Calculated properties

compound  space group  system  theory  remark  result  experimental value
Ba₂MgAu  R3m, No. 160  Pb at the Mg position, 1 in every 7 substituted  DFT (r2SCAN)  -  lattice constant a 4.846 Å; lattice constant c 25.69 Å; mean distance from the doped site to its 3 nearest neighbours 3.001 Å; change in volume per atom 1.655 %  -
Mg₂NiAg  P4/mmm, No. 123  (110) facet, 15.2 Å thick film  PET-OMat-S (machine-learned potential)  -  surface energy 1.00 J/m2  -
HfAgZn₁₄  Amm2, No. 38  -  DFT (LDA)  -  density of states within about 0.4 eV of the Fermi level 0.297 states/eV per atom  -
Pt₇Cu₄  P1̄, No. 2  (010) facet, 4.6 Å thick film  rMS-RPBEl  -  work function 5.21 eV  -
Li₂NiO₆I  R3, No. 146  neutral Ni monovacancy, 40-atom supercell, referenced to the pure elements  DFT (r2SCAN)  -  formation energy 4.82 eV  -
ZrCo₂BSi  I4mm, No. 107  -  DFT (PBEsol)  -  density of states within about 0.4 eV of the Fermi level 0.539 states/eV per atom  -
Fe₂Al  P3̄m1, No. 164  (0001) facet, 7.6 Å thick film  DFT (PBEsol)  -  mean distance to the nearest neighbour 2.346 Å; distance between the film's outermost nuclei 6.190 Å; shortest distance between two atoms 2.248 Å  -
CuFeSe₂  P4̄2m, No. 111  neutral Cu monovacancy (6-fold site), simulation box of 32 atoms  DFT (PBEsol)  -  density of states within about 0.4 eV of the Fermi level 0.425 states/eV per atom; net spin moment of the cell 0.000 μB; largest spin moment on one atom 2.815 μB  -
Fe₇Co₂  P3̄m1, No. 164  (101̄0) facet, 10.3 Å thick film  DFT (LDA)  -  calculated band gap 0.00 eV  -
Ca₂W₂N₅  C2/m, No. 12  (001) facet, 5.7 Å thick film  DFT (PBEsol)  -  surface energy 0.88 J/m2  -
La3ScO6  R-3  -  SevenNet-l3i5 (machine-learned potential)  -  volume 16.7 Å³/atom  -
NiSeO₃  Pnma, No. 62  -  DFT (PBEsol)  not the ground state  largest spin moment on one atom 1.580 μB  ordered moment 2.11 μB (for Ni, 2.3 K, neutron powder diffraction)
La₂Pd₆P  R3̄m, No. 166  (0001) facet, 5.7 Å thick film  DFT (r2SCAN)  -  surface energy 1.04 J/m2  -
WCrB₂  I4₁md, No. 109  -  DFT (r2SCAN)  -  volume 9.3 Å³/atom  -
β-Ti₃Au  -  Gd at the Ti position, 1 in every 24 substituted  DFT (PBEsol)  -  lattice constant a 5.075 Å; mean distance from the doped site to its 14 nearest neighbours 3.020 Å; change in volume per atom 2.215 %  -
HgZn₃S₃Se  R3m, No. 160  neutral Se monovacancy (next to 4 Zn), 48-atom supercell, referenced to the pure elements  hybrid DFT (HSE06)  -  formation energy 3.88 eV  -
Ag₈AlGa₅  Pm, No. 6  -  hybrid DFT (HSE06)  -  density of states within about 0.4 eV of the Fermi level 0.255 states/eV per atom; energy of mixing from Ag4Al3 and Ag4Ga3 in the R3m structure 1.533 meV/atom  -
Cu₃SbS₄  Pmn2₁, No. 31  Sc at the Cu position (site 2 of 2), 1 in every 12 substituted  r2SCAN-L  -  density of states within about 0.4 eV of the Fermi level 0.353 states/eV per atom  -
TiAs2-type HfSb₂  -  (010) facet, 3.7 Å thick film  rev-vdW-DF2  -  calculated band gap 0.00 eV  -
Eu₂Mg₄SiGe₃  Amm2, No. 38  -  DFT (PBEsol)  -  net magnetic moment 1.40 μB/atom  -
BaPd₂Au  R3̄m, No. 166  (112̄0) facet, 9.2 Å thick film  HISS  doubtful: it includes the strain energy of another functional's geometry  surface energy 0.80 J/m2  -
W2Al5  P4/mbm  -  EAM (force field)  -  bulk modulus 84 GPa  -
wurtzite-stannite Cu₂ZnSiS₄  -  Sb at the Zn position, 1 in every 4 substituted  DFT (LDA)  -  net spin moment of the cell 1 μB; largest spin moment on one atom 0.455 μB  -
Hf8CN7  P2/m  neutral N vacancy (site 4 of 5), 32-atom cell, from the pure elements  hybrid DFT (HSE06)  doubtful: it includes the strain energy of another functional's geometry  formation energy 3.40 eV  -